{"compound": "Mo2 Ni1 Ta1", "space_group": "R-3m", "method": "optB88-vdW", "remark": "doubtful: it includes the strain energy of another functional's geometry", "ΔEf [eV/atom]": 0.3}
{"compound": "Mn2FeCo", "space_group": "Amm2", "method": "BEEF-vdW", "electronic density of states near the Fermi level (within about 0.2 eV) [states/eV per atom]": 1.335}
{"compound": "PdPtGe2S6", "space_group": "Cm", "system": "on the lattice of PdPtSi2S6", "method": "r2SCAN+rVV10", "average nearest-neighbour interatomic distance [Å]": 2.247, "average nearest-neighbor distance at the 4-coordinate Ge site [Å]": 2.228}
{"compound": "Rh1 Ru1 Zr6", "space_group": "I4/mmm", "system": "(001) plane strained biaxially by -2.4%", "method": "r2SCAN+rVV10", "V/N [Å³ per atom]": 20}
{"compound": "Ag1 In3 Ni8", "space_group": "P-6m2", "method": "PET-OMat-S (machine-learned potential)", "elastic stiffness coefficient c11 [GPa]": 179.5, "elastic stiffness coefficient c12 [GPa]": 186.7, "elastic stiffness coefficient c13 [GPa]": 60.42, "elastic stiffness coefficient c33 [GPa]": 294.1, "elastic stiffness coefficient c44 [GPa]": 12.43}
{"compound": "PtCoSn", "space_group": "C2/m", "system": "on the lattice of PtCoGa", "method": "LDA", "electronic density of states near the Fermi level (within about 0.2 eV) [states/eV per atom]": 0.814, "near-EF spin polarization [%]": -23.41, "maximum local spin moment [Bohr magnetons]": 0.319}
{"compound": "Cd1 Cu2 Sn1 Te4", "space_group": "Aem2", "method": "rev-vdW-DF2", "remark": "doubtful: it includes the strain energy of another functional's geometry", "total energy with respect to the I-42m-ordered phase [meV/atom]": 39.60}
{"compound": "Co2 Pt1 V3", "space_group": "P4/mmm", "system": "in the V3Rh2Pt lattice", "method": "PBEsol", "B0 [GPa]": 161}
{"compound": "Ti4MnPd3", "space_group": "P4/mmm", "method": "PBEsol", "electronic density of states near the Fermi level (within about 0.2 eV) [states/eV per atom]": 1.035}
{"compound": "Pd3InSnBi", "space_group": "R3", "method": "PET-OMAD-S (machine-learned potential)", "V/N [Å³ per atom]": 20}
{"compound": "TiHfN2", "space_group": "R-3m", "method": "PET-OMat-S (machine-learned potential)", "ΔEf [eV/atom]": -1.8}
{"compound": "Ni2AgSn6", "space_group": "C2/m", "system": "+1.5% biaxial strain in the (001) plane", "method": "PBEsol", "electronic density of states near the Fermi level (within about 0.2 eV) [states/eV per atom]": 0.447, "ΔE vs. the undeformed cell [meV/atom]": 1.905, "mean in-plane stress σ∥ (positive = tensile) [GPa]": 0.923}
{"compound": "Cu2 Ge1 S2 Se2 Zn1", "space_group": "C2", "method": "PBEsol", "ΔEf [eV/atom]": -0.4}
{"compound": "Sn1 Zr2", "space_group": "Pnma", "method": "PBEsol", "ΔEf [eV/atom]": -0.6}
{"compound": "Ge1 O4 Si1", "space_group": "C2", "method": "LDA", "remark": "doubtful: it includes the strain energy of another functional's geometry", "ΔEf [eV/atom]": -2.4}
{"compound": "C14H30Cl2N4O8", "space_group": "P1", "system": "at 4 GPa", "method": "HSE06+D3(BJ)", "computed energy gap [eV]": 6.2}
{"compound": "Br1 Cl3 Co1 Cu1", "space_group": "P1", "method": "PBEsol", "V/N [Å³ per atom]": 25}
{"compound": "In2 N3 Ti5", "space_group": "R-3m", "method": "PET-OMat-S (machine-learned potential)", "ΔEf [eV/atom]": -1.2}
{"compound": "CeAg2In Heusler compound", "method": "PBEsol", "V/N [Å³ per atom]": 21, "experiment": "volume = 22.45 Å³/atom (diffraction)"}
{"compound": "Pt1 S2", "space_group": "P6_3mc", "method": "LDA", "B0 [GPa]": 68}
{"compound": "Cu1 In1 Pd2", "space_group": "Fm-3m", "method": "BEEF-vdW", "electronic density of states near the Fermi level (within about 0.2 eV) [states/eV per atom]": 0.416, "average vF [10⁵ m/s]": 8.005}
{"compound": "Cs1 Mg1 Na1 Pb1", "space_group": "Ama2", "method": "r²SCAN", "remark": "doubtful: the average over energy may be far from the value at the Fermi level itself, and can even change the other way", "electronic density of states near the Fermi level (within about 0.2 eV) [states/eV per atom]": 0.293}
{"compound": "Hg3 Se5 Zn2", "space_group": "Cm", "system": "ε_[100] = +3%, uniaxial", "method": "PBEsol", "ΔE vs. the undeformed cell [meV/atom]": 4.737, "uniaxial stress σ (positive in tension) [GPa]": 2.002}
{"compound": "Ba1 Cs1 F1 Te1", "space_group": "P4/nmm", "method": "PET-MAD-S 1.6+D3(BJ) (machine-learned potential)", "V/N [Å³ per atom]": 34}